Calculated properties

MgCdZnSe3 [R3m], same cell size and shape as MgCdZnS3 by r2SCAN => lowest optical phonon frequency at Γ (imaginary shown as negative) 10.77 cm⁻¹
V2ZnN [R-3m], same cell size and shape as Ti2ZnN by PBEsol+DMFT => long-time d-shell moment in the paramagnet (maximum over sites) 0.329 μ_B, maximum short-time (τ = 0) d-shell moment 1.921 μ_B, m*/m_band 1.421
Cs2Na2HfTe4 [C222] by HISS => calculated band gap Eg 3.09 eV
D022 MoNi3 [I4/mmm] by rSCAN => heat of formation -0.04 eV atom⁻¹
Sb2SSeTe [P2_1/m], +3% (010) biaxial strain by rVV10 => V/N 31.3 Å³/atom
TiRu3C [Pm-3m] by HSE06 => DOS within ~0.2 eV of EF 0.180 states/eV per atom, modulus of rigidity (Hill average) 200.3 GPa, Hill Young's modulus EH 494.0 GPa, elastic constant C11 649.3 GPa, elastic constant C12 138.2 GPa, elastic constant C44 170.1 GPa
Ti3S3Se2Te [P3m1] by HSE06 (remark: doubtful: it includes the strain energy of another functional's geometry) => heat of formation -1.28 eV atom⁻¹
BaPbF6 [R-3], +6.75% shear strain between [1-100] and [0001] by PBEsol => calculated direct band gap 3.310 eV
Ag3VSe4 [P-43m] by PET-OMat-S (machine-learned potential) => polycrystalline longitudinal sound velocity 2.507 km s⁻¹, speed of sound (shear waves, polycrystal) 1.300 km s⁻¹, ΘD (elastic) 139.3 K
CaInVF6 [P312] by PBEsol => V/N 17.4 Å³/atom
InAl2Ga4P4Sb3 [Cm] by r2SCAN => mh* (harmonic average over directions) 0.284 m₀, maximum phonon frequency at Γ (simulation cell) 422.9 cm⁻¹, ΔE_mix vs. Cm InGa6P4Sb3 and Cm InAl6P4Sb3 -9.118 meV per atom
pyrochlore Lu2V2O7, pressure: 9 GPa by PBEsol => lowest optical phonon frequency at Γ (imaginary shown as negative) -314.3 cm⁻¹
Ti2NbAl9 [Fmmm] by HSEsol => polycrystalline longitudinal sound velocity 8.373 km s⁻¹, speed of sound (shear waves, polycrystal) 5.295 km s⁻¹, ΘD (elastic) 696.5 K
β-NiMn by HSE06 => magnetic moment per atom 2.50 Bohr magnetons per atom
ZrSnS2Se2 [Imm2] by MS0 (remark: doubtful: it includes the strain energy of another functional's geometry) => heat of formation -0.91 eV atom⁻¹
gold, ε_[111] = +0.75%, uniaxial by EAM (force field) => V/N 17.0 Å³/atom [measured: unstrained Au (Fm-3m): volume 16.88 Å³/atom (293 K, diffraction)]